PbSb2Te4 in R-3m, P-on-Te substitution (P_Te) (3-fold site), 1-in-16 replacement | DFT (LDA) | calculated widest gap near the Fermi level: 0.289 eV | calculated gap between filled and empty levels: 0.000 eV
CsICl2 in R-3m, neutral Cl monovacancy (V_Cl), supercell size: 32 atoms | HSE06@PBE (remark: doubtful) | calculated widest gap near the Fermi level: 1.895 eV
InGa3TeSe3 in P3m1, neutral Se monovacancy (V_Se) (site 2 of 3), 32-atom supercell, -2.4% in-plane biaxial strain, (0001)-oriented in the ordered crystal's frame | HSE06@PBE | calculated widest gap near the Fermi level: 0.783 eV | calculated gap between filled and empty levels: 0.783 eV
2H-CuAlO2 in P63/mmc | DFT-HSE06 | calculated widest gap near the Fermi level: 3.340 eV | calculated gap between filled and empty levels: 3.340 eV
GaAl2N3 in Cm | DFT-PBEsol | calculated widest gap near the Fermi level: 3.231 eV | calculated gap between filled and empty levels: 3.231 eV; vs experiment: GaAl2N3 (alloy, P63mc): band gap 4.87 eV (film, optical transmittance and reflectance)
GeSi2N4 in I-42d, neutral N vacancy, 28-atom cell | DFT-r2SCAN | calculated widest gap near the Fermi level: 1.049 eV | calculated gap between filled and empty levels: 0.403 eV
PdS2, neutral S monovacancy (V_S) in a sheet, supercell size: 24 atoms | HSEsol | calculated widest gap near the Fermi level: 1.436 eV | calculated gap between filled and empty levels: 1.436 eV
CdZn2Se3 in P3m1 | DFT-HSE06 | calculated widest gap near the Fermi level: 1.837 eV | calculated gap between filled and empty levels: 1.837 eV
MgSnGeO5 in Amm2, N-on-O substitution (N_O) (site 6 of 6), 1-in-30 replacement | DFT-r2SCAN | calculated widest gap near the Fermi level: 2.006 eV | calculated gap between filled and empty levels: 2.006 eV
BaAg2SnSe4 in I222, neutral Ag antisite on the Sn site (Ag_Sn), supercell size: 32 atoms | DFT-r2SCAN (remark: doubtful: the moment doesn't fit the electron count, so bands are partly filled on this k-mesh) | calculated widest gap near the Fermi level: 0.536 eV | calculated gap between filled and empty levels: 0.000 eV; vs experiment: undoped BaAg2SnSe4 (I222): band gap 1.42 eV (298 K, diffuse reflectance)
Ge3Si5 in Cmm2 | WC | calculated widest gap near the Fermi level: 0.296 eV | calculated gap between filled and empty levels: 0.296 eV
demicheleite-(Cl) (BiSCl), neutral S monovacancy (V_S), supercell size: 24 atoms | HSE06@PBE | calculated widest gap near the Fermi level: 2.130 eV | calculated gap between filled and empty levels: 2.130 eV; vs experiment: undoped BiSCl (SbSI type, Pnma): band gap 1.89 eV
Ge3SiO8 in Cmmm | HSEsol | calculated widest gap near the Fermi level: 3.672 eV | calculated gap between filled and empty levels: 3.672 eV
AlBN2 in P-4m2 | PBE0@PBE | calculated widest gap near the Fermi level: 5.079 eV | calculated gap between filled and empty levels: 5.079 eV
YSc2In2N5 in R-3m | mBJ | calculated widest gap near the Fermi level: 1.670 eV | calculated gap between filled and empty levels: 1.670 eV
HfTiO4 in Pc, neutral Hf antisite on the Ti site (Hf_Ti), supercell size: 24 atoms | DFT-HSE06 | calculated widest gap near the Fermi level: 4.906 eV | calculated gap between filled and empty levels: 4.906 eV; vs experiment: HfTiO4 (orthorhombic, Pbcn): optical gap 3.42 eV (nanostructure, nanocrystalline sputtered film, allowed indirect transition, optical transmission)